Computed values

gamma-TiCu (P4/nmm), +0.5% biaxial strain in the (100) plane / DFT-PBEsol / V/N 13.9 Å3/atom; vs experiment: unstrained TiCu (P4/nmm): volume 14.22 Å³/atom (diffraction)
Li4TaBiV2O12 (R3) / MACE-MPA-0 (machine-learned potential) / V/N 10.6 Å3/atom
magnesium aluminum nitride (Mg3Al2N4) (C2/c), -2.25% equibiaxial strain in (010) / PET-MAD-S 1.6 (machine-learned potential) / V/N 10.6 Å3/atom
Bi2O2Se (I4/mmm), +0.8% equibiaxial strain in (001) / DFT-PBEsol / V/N 18.4 Å3/atom; vs experiment: unstrained Bi2O2Se (I4/mmm): volume 18.49 Å³/atom (diffraction)
In2Ga2SSe3 (P3m1), +4.5% equibiaxial strain in (0001) / PET-OMat-S+D3(BJ) (machine-learned potential) / V/N 27.8 Å3/atom
Co3NiSiGe (Pm), +1.5% equibiaxial strain in (010) / PET-OMat-S (machine-learned potential) / V/N 11.4 Å3/atom
Cd2Hg3Se2Te3 (Imm2), +1.5% equibiaxial strain in (001) / DFT-PBE / V/N 34.6 Å3/atom
YAl7N8 (P3m1) / PET-OMat-S (machine-learned potential) / V/N 11.5 Å3/atom
SiGe7 (Pmm2), -1% equibiaxial strain in (100) / CHGNet 0.3.0 (machine-learned potential) / V/N 23.4 Å3/atom
zinc-blende CdTe (F-43m), -2.4% uniaxial strain along [110] / bond-order (force field) / V/N 33.8 Å3/atom; vs experiment: unstrained CdTe (F-43m): volume 34.01 Å³/atom (diffraction)
PdNiGe2 (Pmn21) / DFT-PBE / V/N 15.2 Å3/atom
intermetallic MoW2 (I4/mmm) / DFT-PBEsol / V/N 15.6 Å3/atom